Calculated properties

orthorhombic Co$_2$Ga$_3$La$_3$ (space group Cmcm); r²SCAN; shear modulus 27 GPa; Young's modulus 69 GPa
Hg2Cd2ZnTe5 (space group I-4m2); r2SCAN+rVV10; shear modulus 15 GPa; Young's modulus 40 GPa
orthorhombic Lu$_2$Se$_4$Sr (space group Pnma); r²SCAN; shear modulus 33 GPa; Young's modulus 83 GPa
ErTi4N6 (space group No. 63); r²SCAN; shear modulus 161 GPa; Young's modulus 396 GPa
orthorhombic Hf$_2$Mg$_7$Ni$_2$ (space group Cmmm); r²SCAN; shear modulus 30 GPa; Young's modulus 77 GPa
rhombohedral AgMo$_6$S$_8$ (space group R$\bar{3}$); r²SCAN; shear modulus 31 GPa; Young's modulus 82 GPa
3C-carborundum (space group F$\bar{4}$3m); r²SCAN; shear modulus 203 GPa; Young's modulus 470 GPa; vs measured: shear modulus 192 GPa (zinc blende (3C, beta), quoted earlier experiment), Young's modulus 450 GPa (polycrystal, CVD, average of commercial grades)
orthorhombic GaPSZn (space group Pmm2); r2SCAN+rVV10; shear modulus 44 GPa; Young's modulus 112 GPa
triclinic bismuth(III) azide (Bi(N$_3$)$_3$) (space group P$\bar{1}$); r2SCAN+rVV10; shear modulus 15 GPa; Young's modulus 37 GPa
LaSI (space group Pbca); r²SCAN; shear modulus 17 GPa; Young's modulus 45 GPa
rhombohedral Yb$_2$Zn$_{17}$ (space group R$\bar{3}$m); r²SCAN; shear modulus 49 GPa; Young's modulus 124 GPa
cubic Cu$_3$Ni (space group Pm$\bar{3}$m); r²SCAN; shear modulus 59 GPa; Young's modulus 159 GPa
monoclinic ordered Gd$_3$Ga$_{0.875}$Al$_{0.125}$O$_6$ (space group Cm); r²SCAN; shear modulus 62 GPa; Young's modulus 164 GPa
monoclinic iron titanium trioxide (FeTiO$_3$) (space group Cc); r2SCAN+U; shear modulus 72 GPa; Young's modulus 190 GPa
MnFe3Al4 (space group I4/mmm); r²SCAN; shear modulus 57 GPa; Young's modulus 147 GPa
orthorhombic palladium monogermanide; GGA-PBEsol; shear modulus 52 GPa; Young's modulus 139 GPa
trigonal In$_3$Rh$_2$ (space group P$\bar{3}$m1); r²SCAN; shear modulus 47 GPa; Young's modulus 126 GPa
orthorhombic Ru$_5$Sc$_6$Zn (space group Immm); r²SCAN; shear modulus 59 GPa; Young's modulus 155 GPa
CuIn3Sb2Te2 (space group Cmm2); r2SCAN+rVV10; shear modulus 21 GPa; Young's modulus 54 GPa
cubic MnNi$_7$ (space group Fm$\bar{3}$m); GGA-PBEsol; shear modulus 108 GPa; Young's modulus 279 GPa
triclinic O$_{32}$VZr$_{15}$ (space group P1); r2SCAN+U; shear modulus 87 GPa; Young's modulus 228 GPa
monoclinic CdC$_2$N$_2$H$_{10}$Cl$_4$ (space group P2$_1$/c); r2SCAN+D4; shear modulus 9 GPa; Young's modulus 24 GPa
hexagonal Ru$_3$Ta (space group P$\bar{6}$m2); r²SCAN; shear modulus 60 GPa; Young's modulus 169 GPa
tetragonal BiNiOY (space group P4/nmm); r²SCAN; shear modulus 21 GPa; Young's modulus 57 GPa
orthorhombic Al$_4$O$_7$Sn (space group Pmn2$_1$); r2SCAN+rVV10; shear modulus 37 GPa; Young's modulus 91 GPa
MnSb2S4 (space group Pnma); r2SCAN+rVV10; shear modulus 23 GPa; Young's modulus 56 GPa
Ra12CaAu7 (space group R-3); r²SCAN; shear modulus 7 GPa; Young's modulus 19 GPa
Rh3Sn2 (space group P-3m1); r²SCAN; shear modulus 49 GPa; Young's modulus 134 GPa
CeP (space group Fm-3m); r2SCAN+rVV10; shear modulus 53 GPa; Young's modulus 125 GPa
Ta3W6Mo (space group P4/mmm); r²SCAN; shear modulus 123 GPa; Young's modulus 322 GPa
monoclinic HgIn$_4$SeTe$_2$ (space group Cm); r2SCAN+rVV10; shear modulus 10 GPa; Young's modulus 26 GPa
cubic Hf$_2$HgMo (space group Fm$\bar{3}$m); r²SCAN; shear modulus 51 GPa; Young's modulus 137 GPa